[an optimally tuned hybrid (PBE-based)] Ag2CO3 (space group P21/m): optimally tuned short-range exact-exchange fraction = 37.7 %, Wannier spread Ω of the orbital used for tuning = 1.08 Å²
[GGA-PBE] AlPt₅Tm₃ (space group P6̄2m) (remark: 4f levels left out): computed electronic band gap = 0.00 eV
[r2SCAN+U] CoF₆Mg (space group P2₁/c) (remark: the magnetic order is undecided): net magnetic moment μ = 0.12 Bohr magnetons per atom
[GGA-PBE] Ag₃CsSe₂ (space group P3̄m1): density ρ = 4.71 g/cm³, E_hull (compound itself excluded from the hull) = -58 meV atom⁻¹, cohesion energy = 2.74 eV per atom
[r²SCAN] F₆RbRu (space group R3̄): density ρ = 3.98 g/cm³, E_hull (compound itself excluded from the hull) = -182 meV atom⁻¹, cohesion energy = 3.94 eV per atom
[r²SCAN] Al₂Ca₃Ni₉Zn₄ (space group Cmmm): net magnetic moment μ = 0.00 Bohr magnetons per atom
[r2SCAN+rVV10] CuLuTe₂ (space group P3m1): volume per atom = 26.9 Å3/atom
[RPBE] WTe2 (space group R-3m), compare: structure: E_g (RPBE) = 0.99 eV; vs lab value: WTe2 (1T', 6-layer polytype): band gap = 0.06 eV (quantum spin Hall monolayer on bilayer graphene/6H-SiC, ARPES)
[r²SCAN] GeLi₂O₅Ti (space group P4/nmm): computed smallest direct gap = 4.34 eV
[r²SCAN] ScMnNi (space group Imma): enthalpy of formation = -0.35 eV per atom
[r2SCANh] Li4MgNi3O8 (space group R-3m): computed electronic band gap = 0.00 eV
[r2SCAN+rVV10] C₂F₅Si (space group P1̄): enthalpy of formation = -2.39 eV per atom
[r2SCAN+D4] (SCl2)(POCl3) (space group P-1): density ρ = 2.07 g/cm³
[r²SCAN] 1201-type CoO₅Sr₂Tl: volume per atom = 13.5 Å3/atom
[a study of an altermagnet's splitting in HSE06 (with r2SCAN+U's k-mesh correction)] Fe₂O₅P (space group I4₁md) (remark: from a coarse k-mesh): mean AM spin splitting at the HSE06 level = 0.294 eV
[r²SCAN] Au₂Mn₆Sn (space group P4/nmm): enthalpy of formation = -0.22 eV per atom
[r2SCAN+rVV10] Li3ZnInSi2 (space group P63mc): volume per atom = 17.6 Å3/atom
[r²SCAN] NaSc(CO3)2 (space group R-3), no spin: density ρ = 2.83 g/cm³, cohesion energy = 5.98 eV per atom
[r²SCAN] AuN₂SiTm₆ (space group R32): volume per atom = 19.6 Å3/atom
[r²SCAN] MnOsSi (space group Pnma): maximum magnetic moment on an individual atom = 3.75 μB, saturation magnetization = 0.00 T, magnitude of the spin polarization at the Fermi level = 0.0 %, energy advantage of parallel spin alignment over the best alternative arrangement = -103 meV per magnetic atom
[GGA-PBE] GaS₈V₄ (space group F4̄3m): maximum magnetic moment on an individual atom = 1.06 μB, saturation magnetization = 0.25 T, magnitude of the spin polarization at the Fermi level = 99 %, energy advantage of parallel spin alignment over the best alternative arrangement = 4 meV per magnetic atom; vs lab value: saturation moment per atom = 0.062 μB; GaS8V4 (R3m): ordered moment = 0.3 μB (for V, the larger of two sites' moments, at 1.5 K, by neutron diffraction, on a powder)
[r²SCAN] B₂BeIr₃ (space group P6₃/mmc): bulk modulus B_0 = 292 GPa
[r²SCAN] CeLa₂O₅ (space group P2₁/m): volume per atom = 15.9 Å3/atom
[r²SCAN] CaKO₈ (space group I4̄c2): enthalpy of formation = -0.81 eV per atom